The neutral O vacancy (V_O) (next to 1 Mg and 3 Zn) in CdMgO6Zn4 (Pmm2, No. 25) (24-atom cell, μi = μi(pure element)) was studied in PBEsol+D3(BJ) (remark: doubtful: it includes the strain energy of another functional's geometry), where its formation energy equals 4.74 eV.

Within PET-MAD-S 1.6 (machine-learned potential), Ge incorporated on the Si sublattice (Ge_Si) in LaRuSi (P4/nmm, No. 129) (site fraction 1/8) is found to have a substitution energy of 0.25 eV.

Within GGA-PBEsol, the neutral Zn vacancy (V_Zn) in L12 NbZn3 (calculated in a cell of 32 atoms) is found to have a mean outward shift of the defect site's first shell of neighbours of -0.025 Å and a largest shift of a host atom of 0.043 Å.

the BiSSbTe2(010) surface (C2/m, No. 12) (8.4 Å slab) was studied in GGA-PBEsol, where its calculated band gap equals 0.91 eV.

Within GGA-PBE, the Al2NiTa(100) surface (I-4m2, No. 119) (7.5 Å slab) (remark: doubtful: it includes the strain energy of another functional's geometry) is found to have a surface energy of 1.89 J/m².

Experimentally, bulk AlN (adamantine, P63mc) has a band gap of 6.2 eV (300 K). the AlN(10-10) surface (10.9 Å slab) was studied in HSE06@PBE, where its calculated smallest direct gap equals 3.949 eV.

the MgPb4S6Sn(110) surface (P2/m, No. 10) (3.6 Å slab) was studied in GGA-PBE, where its electron affinity equals 3.56 eV.

the GeO4Si(001) surface (P2_1, No. 4) (14.1 Å slab) was studied in HSE06@PBE, where its ionization potential equals 9.52 eV.

Neutral O at an interstitial site (O_i) in Mo3S6Se2W (P3m1, No. 156) (calculated in a cell of 36 atoms) was studied in PBE+D3(BJ) (remark: doubtful: the cells may differ in a second way, such as a distortion that only some of them made, so their differences needn't come from the stated change), where its largest shift of a host atom equals 1.536 Å.

Within r²SCAN, a neutral Lu-on-Ni antisite defect (Lu_Ni) in LuNi2Si2 (I4/mmm, No. 139) ((001)-oriented, in-plane biaxial strain of -1%, supercell size 25 atoms) is found to have a density of states within about 0.4 eV of the Fermi level of 0.439 states/eV per atom.

Within r²SCAN, Ag substituting for Cu in CoPtCu (P3m1) (25% Ag) is found to have a density of states within about 0.4 eV of the Fermi level of 0.715 states/eV per atom, a spin polarisation near the Fermi level of -55.75 %, a net spin moment of the cell of 8.406 μB and a largest spin moment on one atom of 2.028 μB.

Within GGA-PBE, Ge substituting for Ga in B2 CoGa (Pm-3m) (1 in 16) is found to have a lattice constant a of 2.893 Å, a mean distance from the doped site to its 8 nearest neighbours of 2.466 Å and a change in volume per atom of 0.196 %.

When CdO4Zn3 (alloy, P63mc) is measured, the band gap is 2.46 eV (film, near-band-edge luminescence). Y incorporated on the Zn sublattice (Y_Zn) (site 5 of 6) in CdO4Zn3 (Cm, No. 8) (site fraction 1/12) was studied in GGA-PBE, where its calculated widest gap near the Fermi level equals 0.466 eV and its calculated gap between filled and empty levels equals 0.000 eV.

Within PET-OMat-S+D3(BJ) (machine-learned potential), the trirutile-type MgO6Ta2(001) surface (13.8 Å slab) is found to have a surface energy of 2.34 J/m².

the HfO4V(100) surface (Cmmm, No. 65) (9.8 Å slab) was studied in GGA-PBEsol, where its work function equals 6.26 eV.

W2Se3S (Cm) was studied in optB88-vdW, where its hole mass (harmonic mean over directions) equals 0.785 m_e.

TiWCu2 (P4mm) was studied in vdW-DF-cx, where its density of states within about 0.4 eV of the Fermi level equals 0.894 states/eV per atom and its energy of mixing from TiCu and WCu in the P4/nmm structure equals 57.40 meV/atom.

Within r²SCAN, neutral C at an interstitial site (C_i) in N6NbTa5 (Pm, No. 6) (24-atom cell, μi = μi(pure element)) is found to have a formation energy of 3.00 eV.

C11b NbSi2 (I4/mmm) was studied in PW91, where its density of states within about 0.4 eV of the Fermi level equals 0.347 states/eV per atom.

Within GGA-PBEsol, a neutral Ge vacancy (V_Ge) (site 1 of 2) in 4H-Ge (calculated in a cell of 32 atoms) is found to have a calculated gap between filled and empty levels of 0.000 eV.

the t-O2Zr(100) surface (5.4 Å slab) was studied in r²SCAN, where its ionization potential equals 5.00 eV.

In experiments on Mg0.5Zn0.5O (alloy), the band gap is 4.5 eV (film, metastable solid solution). The neutral Mg vacancy (V_Mg) (site 1 of 3) in MgO2Zn (P3m1, No. 156) (calculated in a cell of 36 atoms) was studied in GGA-PBEsol (remark: doubtful: the moment doesn't fit the electron count, so bands are partly filled on this k-mesh), where its calculated widest gap near the Fermi level equals 1.563 eV and its calculated gap between filled and empty levels equals 0.000 eV.

Within GGA-PBEsol, Ag2NiSn (Pmn2_1, No. 31) is found to have a formation energy of 0.01 eV per atom.

Cd2Sb2Sr (C2/m, No. 12) was studied in GGA-PBEsol, where its density of states within about 0.4 eV of the Fermi level equals 0.047 states/eV per atom.

Within GGA-PBE, the As2BaCoMn(100) surface (I-4m2, No. 119) (8.0 Å slab) (remark: doubtful) is found to have a work function of 3.47 eV.

Zr incorporated on the Hf sublattice (Zr_Hf) in L12 HfRh3 (site fraction 1/8) was studied in GGA-PBEsol (remark: doubtful: it includes the strain energy of another functional's geometry), where its substitution energy equals 0.20 eV.

Measurements on BaMg2P2 (P-3m1) find a = 4.367 Å (powder, Guinier X-ray diffraction). BaMg2P2 (P-3m1, No. 164) was studied in GGA-PBE, where its lattice constant a equals 4.387 Å, its lattice constant c equals 7.619 Å, its density equals 3.241 g/cm³, its mean distance to the nearest neighbour equals 2.768 Å and its shortest distance between two atoms equals 2.635 Å.

The (11-20) surface of PbSbAsO6 (P312) (10.4 Å film) was studied in vdW-DF (remark: doubtful: it includes the strain energy of another functional's geometry), where its surface energy equals 0.81 J/m².

A (100)-cut slab of Ga2O3 (thickness ≈ 12 Å) was studied in RPBE, where its calculated band gap equals 2.46 eV.

A two-dimensional structure of Ga3In3S2SeTe3 was studied in GGA-PBEsol, where its mean in-plane Young's modulus of the sheet equals 50.83 N/m.

FeMnNi2 (P4/mmm, No. 123) was studied in MEAM (force field), where its shear modulus (Hill average) equals 66.41 GPa, its Young's modulus (Hill average) equals 176.2 GPa, its elastic constant C11 equals 227.3 GPa, its elastic constant C12 equals 138.0 GPa, its elastic constant C13 equals 136.2 GPa and its elastic constant C33 equals 247.1 GPa.

the Al3As3In3P2Sb(10-10) surface (P31m, No. 157) (6.2 Å slab) was studied in GGA-PBE, where its ionization potential equals 5.17 eV.